Computed values

Compound, Symmetry, Case, Functional, Remark, Result, experimental value
GaP, -, -, AFQMC, -, bulk modulus 91 GPa, bulk modulus = 89 GPa (cubic)
Pb₃Sn₂S₄Se, R3m, "(0001) biaxial strain, ε = -0.8%", r²SCAN, -, volume 26.1 Å³ per atom, -
Fr₂TlIn₃Cl₆, Amm2, -, optB88-vdW, doubtful: it includes the strain energy of another functional's geometry, formation energy -1.38 eV per atom, -
Zr₂TiSn, P4/mmm, -, optB88-vdW, -, density of states within about 0.4 eV of the Fermi level 1.326 states/eV per atom, -
Cd3Mn2SeTe4, I-4m2, -, r²SCAN, not the ground state, net magnetic moment 1.00 μB per atom, -
Ba3CaTe4, Cmmm, -, GGA-PBEsol, doubtful, mean electron effective mass 0.36 electron masses, -
ordered Cs₀.₅Rb₁.₅NaP, P3m1, -, SevenNet-l3i5 (machine-learned potential), -, transverse speed of sound in a polycrystal 1.717 km/s; elastic Debye temperature 172.4 K, -
Rb3AuI2, Immm, -, r²SCAN, -, hole mass (harmonic mean over directions) 3.593 m_e, -
Lu₂CCl₂, R3̄m, -, DFT-LDA, without LO-TO splitting, highest zone-center phonon frequency 560 cm⁻¹, -
La2Al2S, R-3m, -, GGA-PBEsol, without LO-TO splitting, highest zone-center phonon frequency 418 cm⁻¹, -
CaMgO₂, P4/nmm, -, DFT-LDA, doubtful: it includes the strain energy of another functional's geometry, formation energy -2.92 eV per atom, -
Cd₂HgSeTe₂, Imm2, -, PET-OMAD-S (machine-learned potential), without LO-TO splitting, highest zone-center phonon frequency 169 cm⁻¹, -
ZrNi2Si2, I4/mmm, -, MS1, -, density of states within about 0.2 eV of the Fermi level 0.534 states/eV per atom, -
ordered AgInTe₁.₅Se₀.₅, C2, -, OFR2, -, volume 31.6 Å³ per atom, -
CsFeF6, R-3m, -, GGA-PBEsol, doubtful: two programs disagree under PBEsol, formation energy -2.21 eV per atom, -
VSb₂, I4/mcm, -, DFT-LDA, without LO-TO splitting, highest zone-center phonon frequency 237 cm⁻¹, -
VRh3, P63/mmc, -, r²SCAN, -, formation energy -0.42 eV per atom, -
stannite Cu₂CdSnTe₄, -, [100] axis strained uniaxially by +1.5%, r²SCAN, -, lattice constant c 12.30 Å; density 5.939 g/cm³; mean distance to the nearest neighbour 2.648 Å; shortest distance from Cu to its first shell of neighbours 2.589 Å; longest distance from Cu to its first shell of neighbours 2.590 Å; mean transverse strain -0.555 %, "unstrained Cu2CdSnTe4 (stannite, I-42m): density = 6.127 g/cm³ (300 K, X-ray); unstrained Cu2CdSnTe4 (tetragonal, I-42m): c = 12.253 Å"
alpha-quartz SiO2, P3221, -, PET-MAD-S 1.6 (machine-learned potential), -, energy relative to the C2221 structure -7.43 meV/atom, -
Li₂ZnSiSe₄, I4̄, -, HSE, -, density 3.846 g/cm³; mean distance to the nearest neighbour 2.373 Å; lattice constant a 5.858 Å; lattice constant c 10.65 Å; mean distance from the Zn site to its 4 nearest neighbours 2.468 Å, -
Al₆PAs₅, P4̄m2, -, DFT-LDA, -, hole mass (harmonic mean over directions) 0.245 m_e, -
GaSiO₃, P3̄1m, -, PBEsol+D3(BJ), -, hole mass (harmonic mean over directions) 1.064 m_e, -
anatase-type ZrO2, I41/amd, -, r2SCAN+D3(BJ), -, volume 14.3 Å³ per atom, ZrO2 (P21/c): volume = 11.72 Å³/atom (diffraction)
HfPb₂GeO₈, Cmm2, lattice fixed to that of HfSn₂GeO₈, HSE, -, calculated smallest direct gap 2.555 eV, -
CaZnSe₂, R3̄m, -, HISS, -, elastic constant C44 19.87 GPa, -
TeO₂, C2, "(100) biaxial strain, ε = -3%", r²SCAN, -, lattice constant a 7.997 Å; lattice constant b 4.519 Å; lattice constant c 5.201 Å; density 5.662 g/cm³; mean distance to the nearest neighbour 1.882 Å; shortest distance from Te to its first shell of neighbours 1.851 Å, "unstrained TeO2 (paratellurite, P41212): density = 5.9 g/cm³ (single crystal, 293 K)"
ordered MgSe₀.₅Te₀.₅, R3m, -, PBEsol on HSE06 bands+SOC, -, "electron mobility at 300 K (mean over directions) 320.9 cm²/(V s); electron mobility at 300 K (in the basal plane) 313.1 cm²/(V s); electron mobility at 300 K (along c) 336.4 cm²/(V s); electron mobility at 300 K (in the strained plane, on average) 313.1 cm²/(V s); electron mobility at 300 K (normal to the strained plane) 336.4 cm²/(V s); hole mobility at 300 K (mean over directions) 36.63 cm²/(V s)", -
Ir₂Pt, I4/mmm, -, optB88-vdW, -, density of states within about 0.2 eV of the Fermi level 1.321 states/eV per atom; mean Fermi velocity 4.530 10⁵ m/s, -
CuAgAl₂C₂O₂Cl₈, P1, -, HSE06+D3(BJ), -, formation energy -1.16 eV per atom, -
Nb₂MoAl, P4₂/mmc, -, HSE, -, volume 16.4 Å³ per atom, -
Fr₂MoCuI₆, Fm3̄m, -, r²SCAN, not the ground state, volume 38.4 Å³ per atom, -
PtAuNi2Si2, P3m1, -, HSEsol, -, density of states within about 0.2 eV of the Fermi level 0.290 states/eV per atom, -